First-principles data

We ran MACE-MPA-0 (machine-learned potential) on Mg₂CuZnO₄ in P4mm, no. 99 and found that its shear modulus (Hill average) is 63.83 GPa, its Young's modulus (Hill average) is 169.1 GPa, its elastic constant C11 is 290.5 GPa, its elastic constant C12 is 83.17 GPa, its elastic constant C13 is 137.8 GPa and its elastic constant C33 is 169.8 GPa. When beta-trigermanium tetranitride (under uniaxial strain of +0.5% in the [11̄00] direction) is calculated with PBEsol, the lattice constant a is 8.076 Å, the lattice constant c is 3.081 Å, the density is 5.248 g/cm³, the mean distance to the nearest neighbour is 1.837 Å, the shortest distance from Ge to its first shell of neighbours is 1.835 Å and the longest distance from Ge to its first shell of neighbours is 1.851 Å. As measured, unstrained Ge3N4 (P63/m) has a = 8.038, c = 3.074 Å (powder). As measured, unstrained Ge3N4 (hexagonal) has a density of 5.25 g/cm³ (powder, 298 K). When ordered CdSn₀.₅Ge₀.₅As₂ in I4̄, no. 82 is calculated with WC, the volume is 27 Å³/atom. We ran PBEsol on CoCu in Pm3̄m, no. 221 and found that its density of states within about 0.2 eV of the Fermi level is 0.848 states/eV per atom, its mean Fermi velocity is 3.171 10⁵ m/s, its spin polarisation near the Fermi level is -71.95 %, its largest spin moment on one atom is 1.407 μB and its energy relative to the P-6m2 structure is 115.0 meV/atom. We ran PBE+D3(BJ) on InS (indium(II) sulfide) in C2/m, no. 12 ((001) biaxial strain, ε∥ = +1%, ε⊥ = 0) and found that its lowest optical phonon at the zone centre (negative if imaginary) is 54.54 cm⁻¹. When BiSb₃S₆ in R3m, no. 160 is calculated with PBE+D3(BJ), the theoretical band gap is 0.3 eV. We ran PBE on Zr3Si3N8 in Pm (on the lattice of Ge3Si3N8) and found that its mean distance to the nearest neighbour is 1.780 Å and its mean distance from the Zr site to its 4 nearest neighbours is 2.009 Å. When Mn3Sn in P63/mmc is calculated with r2SCAN+rVV10, the net magnetic moment is 2.1 μB/atom.